Calculated properties

When orthorhombic niobium cobalt boride NbCoB₂ (space group Pnma) is calculated with PBE, the mean atomic volume is 10 Å^3/atom. When it is measured, the volume is 9.72 Å³/atom (diffraction).
We ran rev-vdW-DF2 on monoclinic indium gallium aluminum phosphide InGaAlP₃ (space group Cm) (+1.6% biaxial strain in the (100) plane) and found that its hole effective mass m_h* harmonically averaged over directions is 0.229 m_e.
When rhombohedral Al₂NP (space group R3m) (-1% uniaxial strain along [1-100]) is calculated with PBE, the computed E_g is 0.0 eV.
When cubic PbHfO3 (space group Pm-3m) (started as Pmmm) is calculated with PBEsol, the mean atomic volume is 14 Å^3/atom. Measurements on PbHfO3 (Pbam) find a volume of 14.12 Å³/atom (diffraction).
When monoclinic In₂Al₂P₃Sb (space group Pm) is calculated with r2SCAN+rVV10 (remark: without LO-TO splitting), the highest Γ-point phonon frequency is 380 cm^-1.
When trigonal titanium platinum selenide Ti₂Pt₃Se₁₀ (space group P3̄m1) is calculated with PET-OMat-S (machine-learned potential) (remark: doubtful: it includes the strain energy of another functional's geometry), the formation enthalpy is -0.6 eV atom⁻¹.
When HfTi3O8 (space group C2/m) (+1.6% uniaxial strain along [001]) is calculated with HSE06+D3(BJ)-ATM, the computed E_g is 3.4 eV.
We ran PBE on orthorhombic titanium tungsten oxide TiWO₄ (space group Cmmm) (on the lattice of NbWO4) (remark: doubtful) and found that its mean density of states in a window of roughly ±0.2 eV centred on E_F is 0.634 states/eV per atom.
We ran MACE-MPA-0 (machine-learned potential) on cubic LaPbAlNbO₆ (space group F4̄3m) (at 20 GPa) and found that its mean atomic volume is 11 Å^3/atom.
We ran PBEsol on tetragonal CaTiO₃ (calcium titanate) (space group P4mm) (on the lattice of SrTiO3) (remark: doubtful: two programs disagree under PBEsol) and found that its static relative permittivity is 278. Experiment gives unstrained CaTiO3 (Pnma) a static permittivity of 170.
We ran PBEsol on rhombohedral magnesium zinc oxide Mg₄Zn₃O₇ (space group R3m) (-0.5% biaxial strain in the (0001) plane) and found that its mean atomic volume is 9 Å^3/atom.
When trigonal WSiC₂ (space group P3m1) is calculated with PET-MAD-S 1.6 (machine-learned potential), the mean atomic volume is 11 Å^3/atom.
We ran PET-OMat-S (machine-learned potential) on Y3Sc2GaN6 (space group P3m1) and found that its C44 is 77.23 GPa.
When SnSiO4 (space group C2) (+1.6% uniaxial strain along [010]) is calculated with PBEsol, the lattice constant a is 5.230 Å, the b lattice parameter is 9.460 Å, the c lattice constant is 8.839 Å, the density ρ is 3.202 g/cm³, the mean nearest-neighbour distance is 1.700 Å and the minimum first-shell distance around Sn is 1.917 Å.
We ran r²SCAN on monoclinic Ag-In compound Ag₂In (space group Cm) (+2.4% biaxial strain in the (001) plane) and found that its lattice constant a is 14.81 Å, its b lattice parameter is 3.228 Å, its c lattice constant is 4.922 Å, its density ρ is 9.386 g/cm³, its mean nearest-neighbour distance is 2.927 Å and its minimum first-shell distance around In is 2.901 Å.
We ran PBEsol on ScNbH2 (space group Pmmm) (+3.6% biaxial strain in the (100) plane) and found that its mean density of states in a window of roughly ±0.2 eV centred on E_F is 0.472 states/eV per atom.